Calculated properties

We ran DFT-PBEsol on A15 Mo3Ga (Pm-3n) and found that its atomic volume is 15 Å³/atom. Measurements on it find a volume of 15.06 Å³/atom (30 K, diffraction).
We ran SevenNet-l3i5 (machine-learned potential) on Y2Mn4SnSi3 (Amm2) and found that its formation enthalpy is -0.5 eV atom⁻¹.
When CeSnO4 (P4/mmm) (1 + 1 superlattice) is calculated with hybrid DFT (HSE06), the formation enthalpy is -2.4 eV atom⁻¹.
We ran HSE06+D3 on InGaSSe (Pm) and found that its cell parameter a is 6.634 Å, its lattice parameter b is 3.809 Å, its c lattice constant is 8.543 Å, its crystallographic density Dx is 4.727 g/cm^3, its average nearest-neighbour interatomic distance is 2.446 Å and its ∠(a, c) of the conventional cell is 105.9 °.